Calculated properties

- aluminum monoxycarbide [I-42d, no. 122]: PBEsol electron effective mass m* 0.37 mₑ
- ScGaAl2N4 [Pmm2], +1% biaxial strain in the (001) plane: PBEsol lowest ω_opt(Γ) (< 0 if imaginary) 155.0 1/cm, average high-frequency dielectric constant 5.683, directionally averaged long-wavelength refractive index 2.384
- LuScTi4Co6 [I4/mmm]: PBEsol magnetization M 0.04 μ_B/atom
- BaSrPdGa [R3m, no. 160]: r2SCAN formation energy per atom -0.56 eV/atom
- MnCo2Pd [P4mm, no. 99]: PET-OMat-S (machine-learned potential) lowest ω_opt(Γ) (< 0 if imaginary) 110.5 1/cm
- HfZrAsP [R3m]: PET-OMat-S (machine-learned potential) formation energy per atom -1.22 eV/atom
- CaGaP [P4/nmm, no. 129]: MS-B86bl formation energy per atom -0.70 eV/atom
- AgPt7Ge2 [Cm]: HSE06 (remark: doubtful) near-Fermi-level density of states (DOS, window half-width ≈ 0.2 eV) 0.389 states/eV per atom
- Mg3Al2O6 [R3m, no. 160], keeping the Mg3Ga2O6 lattice: PBEsol low-frequency dielectric constant 13.6
- In3Ga2P2As3 [C2]: PBEsol formation energy per atom -0.25 eV/atom
- Mg2Hg4SeS5 [Cm, no. 8]: PET-OMAD-S (machine-learned potential) polycrystalline transverse sound velocity 1.531 km s⁻¹, θ_D^el 176.4 K
- NaPt2Se3 [R-3m, no. 166]: PET-OMat-S (machine-learned potential) elastic stiffness c44 4.75 GPa, Poisson's ratio (Hill) 0.313, isotropic aggregate V_P 2.397 km s⁻¹, polycrystalline transverse sound velocity 1.251 km s⁻¹, θ_D^el 144.9 K
- Rb2Li2TeSe [Imma, no. 74]: PET-OMat-S (machine-learned potential) polycrystalline transverse sound velocity 1.795 km s⁻¹, θ_D^el 190.0 K
- Ga2Al2P3Sb [C2, no. 5]: GFN1-xTB (tight binding) (remark: without LO-TO splitting) top zone-centre optical mode 404 1/cm
- In2AlBi3 [Cm, no. 8], keeping the In2AlSb3 lattice: r2SCAN lowest ω_opt(Γ) (< 0 if imaginary) 31.50 1/cm
- Nb3Co [Pm-3n, no. 223]: MACE-MPA-0 (machine-learned potential) bulk modulus B_0 206 GPa
- Cs2ThCl4IBr [Cm, no. 8]: r2SCAN+D3(BJ)+SOC formation energy per atom -2.39 eV/atom
- Tl2O2ClI [Pmm2, no. 25], (001) biaxial strain, ε = +3.6%: rVV10 near-Fermi-level density of states (DOS, window half-width ≈ 0.2 eV) 0.244 states/eV per atom, strain energy 17.41 meV atom⁻¹, mean in-plane stress (negative in compression) 3.113 GPa
- V3GaO8 [Cm], -1.2% uniaxial strain along [010]: r2SCAN magnetization M 0.17 μ_B/atom
- BSi2As [I-42d, no. 122], (001) biaxial strain, ε = +1.5%: r2SCAN strain energy 5.260 meV atom⁻¹, mean in-plane stress (negative in compression) 3.373 GPa
- MgYNi2Ga2 [P-3m1, no. 164]: PBEsol ρ_0λ within the basal plane 8.702 10⁻¹⁶ Ω m², ρλ along the c-axis 12.88 10⁻¹⁶ Ω m², Poisson's ratio (Hill) 0.313, isotropic aggregate V_P 5.024 km s⁻¹, polycrystalline transverse sound velocity 2.622 km s⁻¹, θ_D^el 344.9 K
- Hf2TiS4Se2 [P3m1, no. 156]: TASK direction-averaged hole mass m_h (harmonic mean) 0.249 mₑ
- La3SnO [Pm-3m, no. 221]: r2SCAN unit-cell edge length a 5.060 Å, crystallographic density D_x 7.066 g/cc, mean nearest-neighbor separation 2.740 Å, mean O–neighbor distance (6 nearest neighbors) 2.530 Å
- LuOsSi3 [I4mm], on the lattice of LaOsSi3: r2SCAN near-Fermi-level density of states (DOS, window half-width ≈ 0.2 eV) 0.353 states/eV per atom
- Mg2SiO4 [P-3m1], +3% biaxial strain in the (0001) plane, other dimensions held: PET-OMAD-S (machine-learned potential) strain energy 13.98 meV atom⁻¹, mean in-plane stress (negative in compression) 6.625 GPa
- BeMg4Se3Te2 [Imm2, no. 44]: PBEsol electron effective mass m* 0.20 mₑ
- Li2PbF6 [P-31m]: HSE06 calculated direct gap E_g,dir 5.644 eV, isotropic shear modulus μ (Hill approximation) 34.08 GPa, VRH-averaged elastic modulus E 85.44 GPa, elastic stiffness c11 94.75 GPa, elastic stiffness c12 30.37 GPa, elastic stiffness c13 41.49 GPa
- ZnN6 [C2], -2.4% biaxial strain in the (001) plane, other dimensions held: MS1 calculated band gap 3.81 eV
- Ta3ZrW2 [P4/mmm, no. 123], uniaxial strain ε = +1% along [001]: LDA near-Fermi-level density of states (DOS, window half-width ≈ 0.2 eV) 0.938 states/eV per atom, strain energy 0.954 meV atom⁻¹, uniaxial stress (+ tensile, − compressive) 2.081 GPa
- Hf2Nb2CN3 [Pmm2]: r2SCAN crystallographic density D_x 10.91 g/cc, mean nearest-neighbor separation 2.228 Å, unit-cell edge length a 3.166 Å, unit cell dimension b 4.490 Å, c 6.391 Å, mean distance between the niobium site and the 6 closest atoms 2.256 Å
- 1T-hafnium diselenide [P-3m1, no. 164], shear strain of +3% between the [1-100] and [0001] directions: optB86b-vdW calculated direct gap E_g,dir 1.339 eV [measured: unstrained HfSe2 (1T, P-3m1): smallest direct gap 2.02 eV (reflectivity)]
- ZrAl2Si [Cmcm, no. 63]: PBEsol ρ(300 K) 29.1 μΩ-cm